First-principles data

tetragonal Sc2Co (I4/mcm)
functional: DFT-r2SCAN
average volume per atom: 18.7 Å³ per atom
lab value: volume 19.04 Å³/atom (diffraction)